Computed values

MgTi₃N (Pm3̄m, #221) by r2SCAN+DMFT at 600 K with a fixed double counting, paramagnetic → paramagnet's gap by DMFT 0.0 eV, mass enhancement by DMFT 1.20, instantaneous local moment by DMFT 1.618 μB
Ti₂VPd (P4/mmm, #123) by r2SCAN+DMFT at 600 K with a fixed double counting, paramagnetic → paramagnet's gap by DMFT 0.0 eV, mass enhancement by DMFT 1.28, instantaneous local moment by DMFT 1.935 μB
Ruddlesden–Popper Sr₃V₂O₇ by r2SCAN+U → density 5.24 g/cm³, energy above competing phases 7 meV/atom
YSc₂O₄ (Cmcm, #63) by DFT-r2SCAN → bulk modulus 184 GPa
Bi₂S₆O₂₁ (P1̄, #2) by r2SCAN+rVV10 → volume 13.0 Å³ per atom
LiTiVO₄ (P4₃22, #95) by r2SCAN+U → largest atomic moment 1.48 μB, magnetisation 0.00 T, lead of parallel spins over the best other order -5 meV per magnetic atom
CoIn2 (Fddd), (001) surface, no spin by DFT-PBEsol → surface energy 1.04 J/m²
MnFe₂Al₃ (Pmmm, #47) by DFT-r2SCAN → net moment 0.00 μB per atom
MnAl₄ (I4/m, #87) by PBEsol+DMFT at 600 K with a fixed double counting, paramagnetic → paramagnet's gap by DMFT 0.0 eV, instantaneous local moment by DMFT 2.557 μB, lasting local moment by DMFT 1.88 μB
In₄SnO₇ (Pmn2₁, #31) by derived from G0W0@HSE06 → widening of HSE06's gap by G0W0 0.99 eV
Cr3B4 (Immm) by r2SCAN+DMFT at 600 K with a fixed double counting, paramagnetic → paramagnet's gap by DMFT 0.0 eV, mass enhancement by DMFT 1.44, electronic heat capacity coefficient γ by DMFT, per formula unit 18.9 mJ/(mol K²), largest instantaneous local moment along one axis by DMFT 1.96 μB, paramagnet's largest lasting local moment along one axis by DMFT 0.46 μB [experiment: band gap 0 eV (metallic, no gap)]
BeGeN2 (Pna21), (320) surface by DFT-r2SCAN (remark: may be polar) → surface energy 2.36 J/m²
Li₂CaSiO₄ (I4̄2m, #121) by DFT-r2SCAN → density 2.97 g/cm³, energy above competing phases -19 meV/atom, cohesive energy 5.57 eV/atom
Na₂VO₃ (Pnma, #62) by r2SCAN+U → bulk modulus 72 GPa
SrPd₅ (P6/mmm, #191) by DFT-r2SCAN → volume 18.6 Å³ per atom [experiment: volume 18.37 Å³/atom (diffraction)]
Li2TeS3 (P21/c) by DFT-r2SCAN → density 3.19 g/cm³, energy above competing phases -42 meV/atom, cohesive energy 3.18 eV/atom
rock-salt SrO (Fm-3m) by diffusion Monte Carlo on cohesion (with LDA's fixed nodes) → cohesive energy by diffusion Monte Carlo 5.16 eV per atom [experiment: cohesive energy 5.36 eV per atom (298 K)]
Y₄GeS₃ (R3̄m, #166) by DFT-PBEsol → shear modulus 50 GPa, Young's modulus 127 GPa
HP-Bi2O3 (P31c) by r2SCAN+rVV10 → bulk modulus 52 GPa [experiment: bulk modulus 32.8 GPa (equation of state from high-pressure diffraction)]
Mg₁₄ZnMnO₁₆ (P4/mmm, #123) by PBEsol+DMFT at 600 K, paramagnetic → largest instantaneous local moment along one axis by DMFT 4.84 μB, paramagnet's largest lasting local moment along one axis by DMFT 4.82 μB, gap of the paramagnet by DMFT 3.81 eV
TaZn₃ (Pm3̄m, #221) by the RPA on formation and cohesion (on r2SCAN's orbitals) → cohesive energy by the RPA 2.93 eV per atom, formation energy by the RPA -0.08 eV per atom
AuInI4 (I-4) by r2SCAN+rVV10 (remark: the crystal is unstable) → energy to give off solid I -0.26 eV per I atom
orthorhombic antiperovskite Ca₃AsN by r2SCAN+rVV10 → net moment 0.00 μB per atom
Ba₄GdCu₃O₉(110) surface (Pm3̄n, #223) by DFT-r2SCAN → surface energy 1.19 J/m²
cubic K₂SiH₆(111) surface by DFT-r2SCAN → ionization potential 4.02 eV
Fe9Co2 (C2/m) by DFT-r2SCAN → energy of formation -0.08 eV per atom
NaSbI4 (P2/c) by DFT-HSE06 → calculated band gap 2.69 eV
Mg₄VO₅ (I4/m, #87) by r2SCAN+U → net moment 0.00 μB per atom
CaVSiO5 (C2/c) by r2SCAN+U (remark: the magnetic order is undecided) → largest atomic moment 0.79 μB, magnetisation 0.00 T, lead of parallel spins over the best other order -1 meV per magnetic atom
Ba₂GaGe (Amm2, #38) by DFT-r2SCAN → density 4.99 g/cm³, energy above competing phases 39 meV/atom, states at Fermi level 0.78 per eV per atom
Ba2IrO5 (Pnma) by r2SCAN+rVV10 → largest atomic moment 1.01 μB, magnetisation 0.00 T, lead of parallel spins over the best other order -66 meV per magnetic atom
double perovskite Ba₂MnWO₆ (Fm3̄m, #225) by DFT-r2SCAN → calculated band gap 1.65 eV